Task: estimate the DFT-PBE result for CuAu-ordered Ga<sub>2</sub>AsP.
Answer: volume per atom 22.6 Å³ per atom

Task: estimate the MACE-MPA-0 (machine-learned potential) result for Cs<sub>6</sub>OCl<sub>4</sub> [R-3c, rhombohedral] (+1% uniaxial strain along [0001]).
Answer: volume per atom 41.0 Å³ per atom
Experiment gives unstrained Cs6OCl4 (R-3c) a volume of 38.18 Å³/atom (diffraction).

Q: What does r2SCAN+D3(BJ) give for BaPbF<sub>4</sub> [P4/nmm, tetragonal]?
A: The volume per atom is 17.1 Å³ per atom.

Q: What does DFT-r2SCAN give for Hf<sub>2</sub>GeSiO<sub>8</sub> [Imm2, orthorhombic]?
A: The volume per atom is 10.5 Å³ per atom.

Q: What does DFT-PBE give for Si2CGe [Cm]?
A: The volume per atom is 15.2 Å³ per atom.

Task: estimate the DFT-PBEsol result for Pd<sub>5</sub>Ge<sub>2</sub>Si<sub>3</sub> [C2/m, monoclinic] (at 4 GPa).
Answer: volume per atom 15.0 Å³ per atom

Task: estimate the DFT-PBEsol result for Au<sub>2</sub>S<sub>3</sub> [Fdd2, orthorhombic].
Answer: volume per atom 20.1 Å³ per atom

Task: estimate the DFT-PBE result for Na<sub>2</sub>HgO<sub>2</sub> [I4/mmm, tetragonal] (+1.6% biaxial strain in the (001) plane).
Answer: volume per atom 16.7 Å³ per atom
Experiment gives unstrained Na2HgO2 (I4/mmm) a volume of 15.58 Å³/atom (diffraction).